InAlSb2 (space group #115), neutral V_Sb center, 32-atom simulation cell, with respect to the elemental phases by DFT (r2SCAN) (remark: doubtful) -> E_f 3.1 eV
RuNiSi4 (space group #123) by DFT (LDA) -> D(E) averaged from about 0.2 eV below to about 0.2 eV above EF 0.350 states/eV per atom
LaMgSi (space group #109) by DFT (LDA) -> unit-cell parameter a 4.336 Å, lattice parameter c 15.40 Å, volumetric mass density 4.390 g/cm^3, mean nearest-neighbour (NN) spacing 2.792 Å, shortest interatomic contact 2.528 Å
AgSn2 (space group #139), (110) surface plane, film 9.1 angstroms in thickness by DFT (PBEsol) -> work function 4.3 eV
HfTi2N2O (space group I4mm) by SevenNet-0 (machine-learned potential) -> lowest ω_opt(Γ) (< 0 if imaginary) 57.81 cm-1
ScInO3 (space group R3c) by DFT (PBEsol) (remark: doubtful: it includes the strain energy of another functional's geometry) -> formation energy per atom -2.6 eV/atom
HfTi2N3 (space group #139) by PET-MAD-S 1.6 (machine-learned potential) -> Voigt–Reuss–Hill shear modulus 146.8 GPa, Young's modulus (Voigt–Reuss–Hill average) 365.6 GPa, elastic tensor component C11 443.1 GPa, elastic tensor component C12 206.8 GPa, elastic tensor component C13 96.35 GPa, elastic tensor component C33 472.7 GPa
In3Al2P3As2 (space group #8), neutral P_In center (site 2 of 3), 30-site supercell by mBJ -> calculated energy gap between occupied and unoccupied states 0.743 eV
KCaCO3F (space group #187), (11-20) surface plane, film 10.2 angstroms in thickness by PBE+D3(BJ) -> electron affinity (EA) 1.2 eV
Sc2CO (space group R-3m), (10-10) surface, 3.7 Å film by DFT (LDA) (remark: doubtful: it includes the strain energy of another functional's geometry) -> γ_surf 2.5 J m⁻²
MgAl2S2Se2 (space group I41md), neutral Se interstitial, 28-atom cell, from the pure elements by RPBE (remark: doubtful: it includes the strain energy of another functional's geometry) -> E_f 2.7 eV
rhombohedral CrCl3 (space group #148), free-standing 2D crystal, 1 layer thick by DFT (LDA) -> net spin moment 0.8 Bohr magnetons per atom
BiSb3Se4Te2, I_Se center (site 4 of 4) in a sheet, 1-in-8 replacement by DFT (PBEsol) (remark: doubtful) -> total spin moment ms of the cell 0.277 Bohr magnetons, maximum site-projected spin moment 0.015 Bohr magnetons
CuPd2PAs (space group #25) by PET-OMAD-S (machine-learned potential) -> enthalpy of mixing ΔH_mix from the Pmm2 end members Cu3PAs and Pd3PAs -0.268 meV per atom
TiMoN2 (space group #156) by DFT (LDA) -> D(E) averaged from about 0.4 eV below to about 0.4 eV above EF 0.502 states/eV per atom
CoFe (space group #166) by MACE-MPA-0 (machine-learned potential) -> V/N 12 Å^3/atom [expt.: CoFe (Pm-3m): volume 11.66 Å³/atom (diffraction)]
Nb by DFT (PBEsol) -> unit-cell parameter a 3.268 Å, volumetric mass density 8.840 g/cm^3, mean nearest-neighbour (NN) spacing 2.830 Å, mean Nb–neighbor distance (8 nearest neighbors) 2.830 Å [expt.: a = 3.301 Å (bcc, 293 K, hydrogen-free), density 8.57 g/cm³ (cubic, 298 K)]
bcc Au by DFT (PBEsol) -> unit-cell parameter a 3.239 Å, volumetric mass density 19.25 g/cm^3, mean nearest-neighbour (NN) spacing 2.805 Å, shortest interatomic contact 2.805 Å [expt.: Au (ccp, Fm-3m): density 19.32 g/cm³ (293 K)]
InS (space group #194), free-standing 2D crystal, thickness of 3 layers by HSEsol -> calculated lowest direct bandgap 1.988 eV [expt.: bulk InS (β, orthorhombic): smallest direct gap 2.58 eV]
Ti3CN2 (space group #11) by WC -> D(E) averaged from about 0.4 eV below to about 0.4 eV above EF 0.344 states/eV per atom
Fe3Ni2 (space group #12), (110) surface plane, film 3.7 angstroms in thickness by DFT (PBE) (remark: doubtful: it includes the strain energy of another functional's geometry) -> γ_surf 2.8 J m⁻²
GaAs, (110) surface plane, film 4.0 angstroms in thickness by PBE+D3(BJ) -> E_vac − E_VBM 5.2 eV [expt.: ionisation energy 5.47 eV ((110) face, 300 K, photoelectric threshold)]
TaNb3C4 (space group #187), neutral V_Ta center, 32-site supercell by DFT (PBEsol) (remark: doubtful: the average over energy may be far from the value at the Fermi level itself, and can even change the other way) -> D(E) averaged from about 0.4 eV below to about 0.4 eV above EF 0.348 states/eV per atom
CGeSi4 (space group Imm2), (010) surface, 5.4 Å film by DFT (PBEsol) -> D(E) averaged from about 0.2 eV below to about 0.2 eV above EF 0.442 states/eV per atom